| compound | symmetry | system | theory | remark | average volume per atom [Å³/atom] | expt. |
|---|---|---|---|---|---|---|
| Ta2W3CN4 | #187 | +1% biaxial strain in the (11-20) plane | PET-OMat-S (machine-learned potential) | - | 10.9 | - |
| Ni5Zn4Ga | #83 | -2.4% uniaxial strain along [001] | PET-OMat-S (machine-learned potential) | - | 12.0 | - |
| Si2CGe | #122 | +1.5% biaxial strain in the (100) plane | DFT (LDA) | - | 14.7 | - |
| Li2Sn | #225 | - | optB86b-vdW | - | 23.4 | - |
| Ag3Mo | Fm-3m | - | DFT-PBE | not the ground state | 17.3 | - |
| Sn2Re2S7Se | P3m1 | +1% biaxial strain in the (0001) plane | PBE+D3(BJ) | - | 20.3 | - |
| Co2Au | P63/mmc | at 6 GPa | SevenNet-l3i5 (machine-learned potential) | - | 13.0 | - |
| K2TeOF4 | #63 | - | DFT-PBEsol | - | 18.0 | volume 17.95 Å³/atom (diffraction) |
| Pd3Cu3Si2 | #47 | - | SevenNet-l3i5 (machine-learned potential) | - | 13.3 | - |
| Fe3Co2Ni | P4/mmm | - | DFT-PBEsol | - | 11.0 | - |
| ScSbO4 | #141 | - | DFT (LDA) | - | 12.6 | - |
| BaCaOSe | #123 | at 4.5 GPa | DFT-PBE | - | 23.7 | - |